Simulation summary

Crystal & Space group & System & Theory & Remark & Result & expt. \\
\hline
kyawthuite (BiSbO4) & C2/c & - & rVV10 & - & ΔH_f -1.49 eV atom⁻¹ & - \\
huanzalaite (magnesium tungstate) & - & - & SCAN & without LO-TO splitting & ω_max(Γ) 934 cm^-1 & highest zone-centre phonon 916.8 cm⁻¹ (wolframite, highest Raman-active mode (Ag); infrared modes not listed, Raman spectroscopy) \\
vanadium aluminum carbide MAX phase & P63/mmc & - & r²SCAN0 & - & a-axis lattice constant 2.859 angstrom; cell parameter along the c axis 13.004 angstrom & a = 2.916, c = 13.13 Å \\
triclinic Ce6Si4S17 & P-1 & - & r²SCAN+D3 & - & spin magnetic moment of Ce 1.00 μB & - \\
TbScO3 & Pnma & on the r2SCAN structure & PBE0 & 4f levels left out & computed E_g^dir 7.10 eV & TbScO3 (Pnma): optical gap 5.61 eV (extrapolated as a direct edge, at an unstated temperature, by spectroscopic ellipsometry, on a film) \\
monoclinic tungsten dioxide & - & - & SCAN & - & cell volume per atom 11.0 Å3/atom & volume 11.09 Å³/atom (diffraction) \\
orthorhombic Cs2ZnGe3Se8 & P212121 & structure from r2SCAN with the rVV10 vdW correction & HSE06 & - & computed band gap 2.33 eV & band gap 2.31 eV (orthorhombic) \\
orthorhombic NdScO3 (neodymium scandate) & Pnma & r²SCAN-relaxed geometry & r²SCANh & 4f levels left out & computed band gap 5.86 eV & NdScO3 (Pnma): optical gap 5.52 eV (extrapolated as a direct edge, at an unstated temperature, by spectroscopic ellipsometry, on a film) \\
MnPSe3 & R-3 & - & LAK & - & cell volume per atom 25.4 Å3/atom & - \\
HoVO4 & I41/amd & - & B3LYP & - & a-axis lattice constant 7.149 angstrom; cell parameter along the c axis 6.299 angstrom & a = 7.122, c = 6.289 Å (tetragonal zircon type, 300 K, powder XRD) \\
monoclinic lanthanum vanadate & - & - & LAK & without LO-TO splitting & ω_max(Γ) 889 cm^-1 & highest zone-centre phonon 882 cm⁻¹ (single crystal, polarized Raman) \\
α-sodium antimony disulfide & - & - & OFR2 & - & cell volume per atom 23.4 Å3/atom & NaSbS2 (P-1): volume 23.95 Å³/atom (diffraction) \\
columbite calcium metaniobate & - & r²SCAN-relaxed geometry & r²SCAN with independent particles and r²SCAN's gap, at 589 nm & - & real part of the refractive index 2.28; n_max − n_min 0.0939 & refractive index 2.07 (fersmite, at 589 nm, least principal value, natural mineral, about 6 wt% rare-earth oxides and 2 wt% TiO2) \\
TiP-type molybdenum monocarbide & - & - & B3LYP & - & ΔH_f 0.21 eV atom⁻¹ & MoC (phase not stated): formation enthalpy -28.5 kJ/mol (298.15 K) \\
rock-salt NaF & Fm-3m & - & HSE06 & - & computed band gap 8.47 eV & band gap 11.5 eV \\
tetragonal Fe2Ge3 & P-4c2 & - & HSEsol & - & cell volume per atom 14.1 Å3/atom & - \\
beta-magnesium silicide & - & - & r²SCAN & - & longitudinal elastic wave velocity 7.95 km s⁻¹; v_T 5.06 km s⁻¹; Θ_D 598 K & Debye temperature 450 K (300 K) \\
Bi12GeO20 & I23 & - & revPBE+D3 & - & a-axis lattice constant 10.155 angstrom & a = 10.146 Å (single crystal) \\
theta-Fe4Al13 & C2/m & - & MS2 & - & magnetic moment 0.07 μ_B/atom & - \\
tetragonal strontium tungstate & - & - & PBEsol & the highest polar mode's & ν_TO(Γ) 796 cm^-1 & - \\
orthorhombic Ga2SnGeS6 & Fdd2 & structure from r2SCAN with the rVV10 vdW correction & PBE0 & - & computed E_g^dir 2.90 eV & - \\
rhombohedral B4C & R-3m & - & r²SCAN+D4 & - & longitudinal elastic wave velocity 14.0 km s⁻¹; v_T 8.70 km s⁻¹; Θ_D 1465 K & longitudinal speed of sound 14.14 km/s (polycrystal, ultrasonic), transverse speed of sound 8.78 km/s (ceramic, 298 K, hot-pressed, 97% purity, about 99% dense, unstressed, ultrasonic pulse-echo), Debye temperature 1300 K (rhombohedral) \\
Co3Al2Si3O12 & Ia-3d & - & HSE06+D3 & D3 may have made this false & cell volume per atom 9.2 Å3/atom & volume 9.40 Å³/atom (diffraction) \\
diamond cubic silicon & Fd-3m & - & BLYP & - & electronic part of the relative permittivity (ε_el) 12.6 & electronic permittivity 12 (diamond) \\